With PBE+D3(BJ), we obtain for Au2Ga2SSe3 (P3m1) a mass per unit volume of 6.877 g/cc, an average distance from each atom to its closest neighbor of 2.467 Å, a cell parameter a of 4.018 Å, a c-axis lattice parameter of 13.86 Å and an average Au-site bond length (4 nearest neighbors) of 2.431 Å. Calculations on Hf4CN3 (Cmmm) (ε_biax = +1% in the (001) plane) with DFT (PBE) yield a cell parameter a of 6.538 Å, a b of 9.241 Å, a c-axis lattice parameter of 3.216 Å, a mass per unit volume of 13.12 g/cc, an average distance from each atom to its closest neighbor of 2.285 Å and a minimum distance from C to its nearest neighbors of 2.275 Å. With DFT (PBEsol), we obtain for TiKRbCl6 (F-43m) (uniaxial strain ε = +0.5% along [001]) a mean atomic volume of 26.2 Å³/atom. Calculations on SnGe3O8 (C2/m) with DFT-LDA yield a calculated lowest direct bandgap of 1.495 eV. Calculations on CoFe5 (P-3m1) (ε_biax = -0.8% in the (0001) plane) with MACE-MPA-0 (machine-learned potential) yield a mean atomic volume of 11.6 Å³/atom. With MACE-MPA-0 (machine-learned potential), we obtain for HgZn3Te4 (Cm) a Hill shear modulus of 18.49 GPa, an aggregate Young's modulus Y (VRH) of 48.55 GPa, a ν (Hill average) of 0.312, a polycrystalline longitudinal sound velocity of 3.369 km/s, a speed of sound (shear waves, polycrystal) of 1.760 km/s and an elastic-constant Debye temperature TD of 185.5 K. With RPBE, we obtain for Ti2Zr3HfN6 (Cm) (ε_biax = -1% in the (001) plane) a near-Fermi-level density of states (DOS, window half-width ≈ 0.4 eV) of 0.367 states/eV per atom. With rVV10, we obtain for Mo3WTe8 (Imm2) (ε_biax = -2.4% in the (010) plane) a calculated lowest direct bandgap of 0.809 eV. With optB88-vdW, we obtain for TaWCN (Pmm2) (+2% biaxial strain in the (001) plane, other dimensions held) a near-Fermi-level density of states (DOS, window half-width ≈ 0.2 eV) of 0.069 states/eV per atom. Calculations on Nb2TaP3 (P-3m1) with AM05 (remark: doubtful: it includes the strain energy of another functional's geometry) yield a ΔEf of -0.61 eV per atom. With MACE-MPA-0 (machine-learned potential), we obtain for Mn3Fe3GaGe (P4mm) a Hill shear modulus of 52.79 GPa, an aggregate Young's modulus Y (VRH) of 136.3 GPa, an elastic stiffness coefficient c11 of 136.2 GPa, an elastic stiffness coefficient c12 of 82.02 GPa, an elastic stiffness coefficient c13 of 101.2 GPa and an elastic stiffness coefficient c33 of 140.7 GPa. With DFT (PBEsol), we obtain for Ni2PtCo2Fe5 (P4mm) a ΔEf of -0.02 eV per atom. With hybrid DFT (HSE06), we obtain for a two-dimensional crystal of GeSb2Se2Te2 (remark: doubtful: the step to a band edge, which was taken from another method's bands, may not hold here) an ionization energy of 4.98 eV. With PET-OMat-S (machine-learned potential), we obtain for GeSi5N8 (Pm) (ε_biax = +2% in the (001) plane) a strain energy per atom of 11.19 meV per atom and a mean in-plane stress σ∥ (positive = tensile) of 8.030 GPa. With DFT (PBEsol), we obtain for B1 gadolinium nitride (ε_biax = -3% in the (001) plane) a mean atomic volume of 14.3 Å³/atom. Experimentally, unstrained GdN (Fm-3m) has a volume of 15.62 Å³/atom (diffraction). With MS2, we obtain for SnPbSTe (Amm2) an average electron effective mass of 0.14 m0.